Simulation summary

CuC5N3H4S (P21), at 6 GPa by PBE+D3(BJ) => atomic volume 9.4 Å³/atom; vs observed: CuC5N3H4S (P21) at ambient pressure: volume = 12.08 Å³/atom (293 K, diffraction)
2H-Ge, under 3 GPa pressure by AM05 => atomic volume 22.2 Å³/atom; vs observed: Ge (Fd-3m) at ambient pressure: volume = 22.64 Å³/atom (298 K, diffraction)